Crystal; Space group; Theory; Computed E_gap [eV]; measured
MgIn2S4; Pnma; DD-r2SCANH with spin-orbit coupling; 3.3; -
Mg15PdGa32O64; C2/m, no. 12; r2SCAN meta-GGA; 0.6; -
K2MgSiO4; Pca21; HSE06 hybrid DFT; 5.9; -
alpha-PbO2-type manganese(II) fluoride; -; r2SCANh; 4.3; MnF2 (rutile, P42/mnm): band gap 9.0 eV
KNN; Amm2, no. 38; HSE06 hybrid DFT; 3.5; -
NaLiSc2Te4; Cccm; HSE06 hybrid DFT; 1.3; -
Ca10(O2)(PO4)6; P1, no. 1; DD-r2SCANH; 6.8; -
Cs4Sn2Te7; C2, no. 5; HSE06 hybrid DFT; 1.8; -
Rb2BaO2; P-3m1, no. 164; r2SCAN meta-GGA; 1.1; -
BaBiSe2F; P4/nmm, no. 129; HSE06 with spin-orbit coupling; 0.5; -
HgCd3Te4; I-42m; HSE06 with spin-orbit coupling; 0.8; Cd0.75Hg0.25Te (alloy, F-43m): optical gap 1.15 eV (film, electrodeposited as x = 0.72, annealed at 300 C with Hg loss, optical absorption)
α-molybdenum(VI) oxide; -; G0W0 with spin-orbit coupling; 3.8; band gap 3.2 eV (orthorhombic alpha-MoO3)